Computed values

When SnHf$_{2}$GeO$_{8}$ (Immm) (-1.6% isotropic strain within the (001) plane) is calculated with PBE, the average volume per atom is 11.7 Å3/atom.

We ran PBE on D019 Rh$_{3}$Mo (P6$_{3}$/mmc) and found that its average volume per atom is 14.3 Å3/atom. Measurements on Rh3Mo (P63/mmc) find a volume of 14.02 Å³/atom (diffraction).

When TiZrPbSrO$_{6}$ (Pmm2) (under uniaxial strain of +1.5% in the [001] direction) is calculated with PBE, the average volume per atom is 14.0 Å3/atom.

We ran MS2 on Si$_{2}$GeSn (P$\bar{4}$m2) (+1% isotropic strain within the (001) plane) and found that its average volume per atom is 24.4 Å3/atom.

When SnC$_{3}$Si (R3m) is calculated with PBE, the average volume per atom is 12.0 Å3/atom.

When ZrSi2O6 (C222) (+4.5% biaxial strain in the (001) plane) is calculated with rigid-ion Morse (force field), the average volume per atom is 18.0 Å3/atom.

We ran PET-OMat-S (machine-learned potential) on MnCuO$_{2}$ (P$\bar{1}$) and found that its average volume per atom is 12.1 Å3/atom. As measured, MnCuO2 (C2/m) has a volume of 11.38 Å³/atom (diffraction).

We ran PBEsol on Si2CGe (Pm) (at 4.5 GPa) and found that its average volume per atom is 14.8 Å3/atom.

When InScO$_{3}$ (P6$_{3}$/mmc) is calculated with PBE, the average volume per atom is 13.4 Å3/atom.

When Ti2P2As3I3 (Cm) (-3% uniaxial strain along [010]) is calculated with PBE+D3(BJ), the average volume per atom is 24.0 Å3/atom.

We ran PET-OMAD-S (machine-learned potential) on Al$_{2}$NiCo (P4/mmm) (P = 4.5 GPa) and found that its average volume per atom is 11.2 Å3/atom.

We ran PBE on Al$_{2}$LuLaO$_{6}$ (P4/mmm) and found that its average volume per atom is 10.5 Å3/atom.